DFT results

HSE predicts that TiPt6Pd in P4/mmm (-2% biaxial strain in the (001) plane) (remark: doubtful) has an energy relative to the unstrained structure of 11.53 meV per atom.

r²SCAN gives monoclinic TaW2Mo in C2/m a computed electronic band gap of 0.00 eV.

LDA gives tetragonal ordered Ta0.5Nb2.5Ru in I4/mmm a volume per atom of 16.2 A^3/atom.

mBEEF predicts that trigonal Ti4CP2N in P-3m1 has a N(E) within ~0.2 eV of EF of 0.414 states/eV per atom.

PET-MAD-S 1.6+D3(BJ) (machine-learned potential) predicts that Li2MgCdSb2 in P-4m2 has a volume per atom of 23.9 A^3/atom.

rVV10 predicts that monoclinic POFCl2 in P21/c (pressure: 8 GPa) (remark: without LO-TO splitting) has a maximum zone-center phonon frequency (no LO-TO splitting) of 1271 cm^-1.

MACE-MPA-0 (machine-learned potential) predicts that monoclinic In2Ga2AsP2Sb in P2 ((100)-plane biaxial strain: +2%) has an energy relative to the unstrained structure of 4.635 meV per atom and a mean biaxial stress (tension positive) of 1.394 GPa.

r2SCAN+D3(BJ) gives hexagonal ordered Ge0.5Si0.5C in P-6m2 (pressure: 4.5 GPa) a lattice constant a of 3.129 Å, a lattice parameter c of 6.316 Å, a ρ_calc of 3.868 g/cm^3, a mean nearest-neighbor separation of 1.807 Å, a minimum first-shell coordination distance d_min of Ge of 1.807 Å and a longest Ge–neighbour distance in the first coordination sphere of 1.807 Å.

MACE-MPA-0 (machine-learned potential) predicts that cubic SrCaAlTaO6 in F-43m has a volume per atom of 11.9 A^3/atom.

HSE12s predicts that hexagonal Hf2PbN in P63/mmc has a volume per atom of 17.2 A^3/atom.

GGA-PBEsol gives Cd3ZnS3Te in Pm a transverse acoustic velocity vT in polycrystalline form of 1.905 km s⁻¹ and a Debye characteristic temperature from elastic data of 217.1 K.

PET-OMAD-S (machine-learned potential) predicts that rhombohedral Ga5PAs2Sb2 in R3m has a K0 of 57 GPa.

HISS gives orthorhombic CaAg2La in Immm a volume per atom of 27.3 A^3/atom.

TPSSh predicts that orthorhombic Ag2GeS3 in Cmc21 has a computed electronic band gap of 1.29 eV. As measured, it has an optical gap of 2.04 eV (extrapolated as for an indirect gap, at an unstated temperature, by diffuse reflectance, on a polycrystalline sample).

LDA gives Mg5ZnO6 in P-6m2 (at 8 GPa) a volume per atom of 10.3 A^3/atom.

WC predicts that rhombohedral RbAuICl in R3m has an enthalpy of formation of -0.95 eV per atom.